zinc-blende BeS (F-43m), uniaxially strained by -1% along [001]; HSE06; calculated minimum vertical band gap: 6.901 eV
cubic TlI (Fm-3m), lattice parameters set to TlAt values; SOGGA; calculated minimum vertical band gap: 1.830 eV [expt.: unstrained TlI (Cmcm): band gap = 2.8 eV]
rhombohedral ordered Cd<sub>0.5</sub>Zn<sub>0.5</sub>S (R3m); HSE06; calculated minimum vertical band gap: 2.385 eV
cubic spinel In<sub>2</sub>CdO<sub>4</sub>; M05; calculated minimum vertical band gap: 3.677 eV
kesterite Cu2ZnSnSe4 (I-4), at 3 GPa; evGW0@r2SCAN; calculated minimum vertical band gap: 0.361 eV [expt.: Cu2ZnSnSe4 (tetragonal (kesterite or stannite), I-4) at ambient pressure: band gap = 0.95 eV (300 K, spectroscopic ellipsometry)]
monoclinic AlIn<sub>2</sub>Sc<sub>3</sub>N<sub>6</sub> (P2/m); HSE06; calculated minimum vertical band gap: 2.130 eV
Hg3SSe2 (P3m1); revM11; calculated minimum vertical band gap: 3.975 eV
c-Zr<sub>3</sub>N<sub>4</sub> (I-43d); GW (G0W0 from r2SCAN); calculated minimum vertical band gap: 1.163 eV [expt.: band gap = 1.6 eV (cubic (c-Zr3N4))]